Calculated properties

Compound, Space group, System, Method, Remark, Result, measured
AlCl3, -, "sheet, -1% biaxial strain in its plane", DFT-PBEsol, -, ionization potential (IP) 7.83 eV, -
Fe3Co2Cu7, "P-4m2, no. 115", in the unit cell of Fe3Co2Ni7, DFT-PBEsol, -, magnetic moment 0.91 μB per atom, -
V6FePd, Pm-3, -, SevenNet-l3i5 (machine-learned potential), without LO-TO splitting, maximum zone-center phonon frequency (no LO-TO splitting) 251 cm-1, -
SiSe2, "C2, no. 5", -, DFT-PBE, -, CBM effective mass 0.49 mₑ, -
RbMnSb, P4/nmm, -1.5% biaxial strain in the (001) plane, SevenNet-0 (machine-learned potential), -, cell volume per atom 33.2 Å3/atom, unstrained RbMnSb (P4/nmm): volume 31.60 Å³/atom (diffraction)
TiSnO4, "Cmmm, no. 65", -, SevenNet-l3i5 (machine-learned potential), -, cell volume per atom 11.7 Å3/atom, -
Hf3Si3N8, "P-6, no. 174", -, DFT-r2SCAN, -, CBM effective mass 0.44 mₑ, -
Tl3Ge, "P6_3/mmc, no. 194", -, PET-OMAD-S (machine-learned potential), -, cell volume per atom 26.1 Å3/atom, -
ScAl4BN6, P3m1, at 4.5 GPa, DFT-PBEsol, -, cell volume per atom 10.1 Å3/atom, -
EuCd2Ag3, "Cmmm, no. 65", in the unit cell of EuAg3Au2, LDA (VWN), -, largest single-site spin moment (m_max) 6.737 μB, -
HfTa, P4/mmm, on the lattice of NbTa, MACE-MPA-0 (machine-learned potential), without LO-TO splitting, maximum zone-center phonon frequency (no LO-TO splitting) 111 cm-1, -
PNbS4, "I-4, no. 82", -, DFT-PBEsol, -, computed energy gap 0.00 eV, -
rocksalt LaP, "Fm-3m, no. 225", +3% biaxial (001) strain at constant perpendicular cell length, PBE+D3(BJ), -, wavenumber of the lowest-lying optical phonon at the Brillouin zone centre (negative if imaginary) 136.2 cm-1, -
AlCdInO4, R3m, at 7.5 GPa, DFT-PBEsol, -, cell volume per atom 11.7 Å3/atom, -
Ge5HfN8, "I-4, no. 82", -, DFT-PBEsol, -, crystal density 6.494 g/cc; mean distance to the closest neighbouring atom 1.857 angstrom; a-axis lattice constant 6.956 angstrom; lattice parameter c 6.908 angstrom; average Hf-site bond length (4 nearest neighbors) 1.998 angstrom, -
RuGe, "Pm-3m, no. 221", uniaxial [001] strain of -2.4%, DFT-PBEsol, without LO-TO splitting, maximum zone-center phonon frequency (no LO-TO splitting) 178 cm-1, -
BiFe2AlO6, R3, -0.8% biaxial strain in the (0001) plane, DFT-PBE, -, a-axis lattice constant 5.216 angstrom; lattice parameter c 14.26 angstrom; crystal density 6.581 g/cc; mean distance to the closest neighbouring atom 1.976 angstrom; min. Al–1NN distance 1.951 angstrom; distance from Al to its farthest first-shell neighbor 1.957 angstrom, -
EuSi3, P4/mmm, -, DFT-PBEsol, -, E_f -0.29 eV atom⁻¹, -
KLaSn2O6, P4/mmm, -, DFT-r2SCAN, -, a-axis lattice constant 4.055 angstrom; lattice parameter c 8.167 angstrom; crystal density 6.325 g/cc; mean distance to the closest neighbouring atom 2.186 angstrom; min. Sn–1NN distance 2.006 angstrom; distance from Sn to its farthest first-shell neighbor 2.077 angstrom, -
TaPBr, "P-6m2, no. 187", -, DFT (LDA), -, cell volume per atom 18.7 Å3/atom, -
SnSiGe2, "Pmm2, no. 25", at 4 GPa, DFT-PBE, -, distance from Ge to its farthest first-shell neighbor 2.592 angstrom; (V − V_0)/V_0 -6.068 %, -
KAuTe5, "Ibam, no. 72", -, DFT-PBE, -, CBM effective mass 0.35 mₑ, -
AgGaSeTe, "Cc, no. 9", -, PW91, doubtful: the gap is so narrow that the bands may be inverted, CBM effective mass 0.04 mₑ, -
RbCaCr4As4, "P4/mmm, no. 123", -, DFT-PBE, -, cell volume per atom 21.7 Å3/atom, -
CrGeTe3, -, "sheet, +1.2% biaxial strain in its plane", DFT (LDA), -, magnetic moment 0.60 μB per atom, -
cubic SrTiO3, "Pm-3m, no. 221", in the unit cell of BaTiO3, GW (G₀W₀@PBE), -, computed minimum direct energy gap 3.386 eV, "unstrained SrTiO3 (perovskite, Pm-3m): smallest direct gap 3.75 eV (ellipsometry)"
CsCl-type PdIn, -, -, PW91, -, mean density of states in a window of roughly ±0.2 eV centred on E_F 0.389 states/eV per atom; mean Fermi speed 9.386 10⁵ m/s, -
Gd2Mn12As3P4, P-6, -, PBE+U, -, cell volume per atom 13.8 Å3/atom, -
PbHgSTe, "R3m, no. 160", -, DFT (LDA), -, E_f -0.18 eV atom⁻¹, -
GeSiO4, "Cmmm, no. 65", +2% biaxial strain parallel to (001), rigid-ion Morse (force field), -, E(ε) − E(0) 9.523 meV atom⁻¹; average in-plane stress (σ_xx + σ_yy)/2 (tensile > 0) 8.101 GPa, -
Tl3MnReO8, "Cm, no. 8", -, PBE+U, -, magnetic moment 0.00 μB per atom, -
Pt2AgZn, "P4/mmm, no. 123", -, DFT (LDA), -, mean density of states in a window of roughly ±0.2 eV centred on E_F 0.332 states/eV per atom; mean Fermi speed 9.263 10⁵ m/s, -